Computed values

Within LDA+SOC, a (010) film of TiSi (about 8 Å thick) is found to have a vacuum work function of 3.84 eV.
a (101̄0)-oriented trigonal VSc₂N₃ surface in P3̄m1 (d_slab = 5.2 Å) was studied in DFT-LDA, where its vacuum work function equals 3.16 eV.
Within PBE+D3(BJ), a (0001) thin film of K (approximately 8 Å thick, with Rb on the outermost K sites) is found to have a vacuum work function of 2.38 eV.
a (101̄0)-oriented trigonal CuNiSb₂ surface in P3̄m1 (d_slab = 10.5 Å) was studied in r2SCAN meta-GGA, where its vacuum work function equals 4.57 eV.
Within WC, a (1 0 0)-oriented tetragonal HfCo₂Si₂ surface in I4/mmm (d_slab = 5.6 Å) is found to have a vacuum work function of 4.39 eV.
a (101̄0)-oriented 1T-PtTe₂ surface (d_slab = 14.0 Å) was studied in DFT-LDA, where its vacuum work function equals 5.05 eV. Experimentally, PtTe2 (1T, P-3m1) has a work function of 4.65 eV (single crystal, (001) face, ultraviolet photoelectron spectroscopy).
The (001) surface of B20 RhGe in P213 (7.3 Å film) was studied in DFT (PBE), where its vacuum work function equals 4.51 eV.
The (10-10) surface of CdMn3Te4 in P-3m1 (11.0 Å film) was studied in r2SCAN meta-GGA (remark: not the ground state), where its vacuum work function equals 4.94 eV.